Simulation summary

[DFT (r2SCAN)] sodium iridium boride (NaIr3B) (P6/mmm, no. 191): atomic volume = 14.1 Å3/atom
[DFT-LDA] Mo4ZnGeC2 (P-6m2, no. 187): atomic volume = 12.7 Å3/atom
[N12] In2AlNAs2 (P3m1, no. 156): atomic volume = 21.4 Å3/atom
[DFT (r2SCAN)] scheelite-type CaMoO4 (I41/a): atomic volume = 13.0 Å3/atom; vs experiment: volume = 12.98 Å³/atom (diffraction)
[DFT (r2SCAN)] intermetallic FePdNi4 (F-43m, no. 216): atomic volume = 11.8 Å3/atom
[hybrid DFT (HSE06)] yttrium indium gallium nitride (YIn4GaN6) (C2/m, no. 12): atomic volume = 12.4 Å3/atom
[AM05] HgTe (F-43m), at 2 GPa: atomic volume = 33.8 Å3/atom; vs experiment: HgTe (F-43m) at ambient pressure: volume = 33.50 Å³/atom (diffraction)
[vdW-DF] Tl2Al2SeTe3 (P3m1, no. 156): atomic volume = 36.4 Å3/atom
[r2SCAN+rVV10] GaAl3N3Sb (P3m1, no. 156): atomic volume = 14.4 Å3/atom
[PET-OMat-S (machine-learned potential)] magnesium cadmium oxide (Mg5CdO6) (P2/m, no. 10): atomic volume = 10.4 Å3/atom
[PET-MAD-S 1.6 (machine-learned potential)] Zn2Si (Fm-3m): atomic volume = 16.9 Å3/atom
[DFT (r2SCAN)] CoIr3Sb4S4 (R3): atomic volume = 18.2 Å3/atom